How well do first-principles methods describe KLaTe2 (R-3m)?

Lattice constant a. Calculations give 4.716 Å with r²SCAN, 4.645 Å with GGA-PBEsol and 4.722 Å with GGA-PBE. In the lab it is 4.666 Å (diffraction) and 4.66 Å.

Lattice constant c. Calculations give 24.67 Å with GGA-PBE, 24.48 Å with r²SCAN and 24.2 Å with GGA-PBEsol. In the lab it is 24.41 Å and 24.411 Å (diffraction).

Volume. Calculations give 36.43 Å³/atom with HSE06+D3, 39.69 Å³/atom with GGA-PBE, 39.31 Å³/atom with rSCAN, 37.67 Å³/atom with GGA-PBEsol, 39.71 Å³/atom with PET-OMat-S (machine-learned potential), 39.29 Å³/atom with r²SCAN, 38.52 Å³/atom with SCAN+rVV10, 38.99 Å³/atom with SCAN, 37.94 Å³/atom with HSEsol, 38.48 Å³/atom with optB88-vdW, 39.28 Å³/atom with HSE, 38.77 Å³/atom with r2SCAN+D4, 38.27 Å³/atom with rev-vdW-DF2 and 36 Å³/atom with DFT-LDA. Experiment gives 38.36 Å³/atom (diffraction).